Simulation summary

Crystal & Space group & Case & Functional & Remark & Calculated minimum vertical band gap [eV] & expt. \\
\hline
HgZnS2 & Cm & - & DFT (r2SCAN) & - & 0.901 & - \\
PbAt2 & R-3m & sheet, 3 layers & hybrid DFT (HSE06) & - & 2.377 & - \\
Ga4Al2AsSb5 & C2 & - & HSE12s & - & 1.209 & - \\
BiSbSeTe2 & R-3m & sheet, 1 layer & rVV10 & - & 1.036 & - \\
strontium selenite & P2$_{1}$/m & (100)-oriented surface, 4.2 Å thick film & HSE12 & - & 5.851 & - \\
CdIn$_{4}$Sb$_{4}$S & R3m & (11$\bar{2}$0)-oriented surface, 9.1 Å thick film & hybrid DFT (HSE06) & - & 1.471 & - \\
Sr$_{2}$CaBN$_{3}$ & P4/mmm & - & hybrid DFT (HSE06) & - & 1.754 & - \\
Bi4SeTe5 & C2/m & - & hybrid DFT (HSE06) & doubtful: the gap is so narrow that the bands may be crossed or inverted & 0.372 & - \\
HfTiPt2Se8 & C2 & sheet, 1 layer & HSE06+D3(BJ) & - & 1.508 & - \\
B4PAs2Sb & R3m & (11-20) surface, 3.4 Å film & HISS+SOC & - & 2.486 & - \\
silver zinc phosphate & I$\bar{4}$ & - & GW (G0W0@r2SCAN) & - & 5.060 & - \\
AlSiP$_{3}$ & Pnma & - & HSEsol & - & 1.848 & - \\
SrCaZn$_{2}$Si$_{2}$ & P$\bar{3}$m1 & (11$\bar{2}$0)-oriented surface, 4.2 Å thick film & hybrid DFT (HSE06) & - & 0.284 & - \\
SrAuBi & F$\bar{4}$3m & (110)-oriented surface, 12.5 Å thick film & DFT-LDA & - & 0.220 & - \\
NaMg$_{2}$AlSe$_{4}$ & I$\bar{4}$2m & (100)-oriented surface, 15.7 Å thick film & hybrid DFT (HSE06) & - & 2.559 & - \\
MgPbSe2 & R3m & (11-20) surface, 12.0 Å film & hybrid DFT (HSE06) & - & 2.161 & - \\
Na$_{2}$TiO$_{3}$ & - & film, in (001) orientation,, approx. thickness 8 Å, K instead of the outermost Na & DFT (r2SCAN) & - & 3.806 & - \\
CaMgGe & Pnma & (001) surface, 4.1 Å film & HSEsol+SOC & - & 0.698 & - \\
In$_{2}$Ga$_{3}$AsSb$_{4}$ & Imm2 & (010)-oriented surface, 4.4 Å thick film & HISS & - & 1.275 & - \\
Al3GaInSb5(11-20) & R3m & slab thickness = 6.6 Å & HISS & - & 0.958 & - \\
Ag$_{2}$PdF$_{4}$ & - & film, in (010) orientation,, roughly 9 angstroms thick, using the ordered phase's crystallographic axes, outermost fluorine atoms replaced by chlorine & hybrid DFT (HSE06) & - & 3.087 & - \\
Sr2SnO4 & Cmce & (110) surface, 5.2 Å film & HISS & - & 4.351 & bulk Sr2SnO4 (Cmce): optical gap 4.6 eV (roughly, at an unstated temperature, by optical absorption) \\
TlAlPo$_{2}$ & I4/mcm & (101)-oriented surface, 10.7 Å thick film & sX-LDA & - & 1.167 & - \\
gamma-copper monoiodide & - & - & hybrid DFT (HSE06) & - & 2.642 & band gap 3.1 eV (approximate value) \\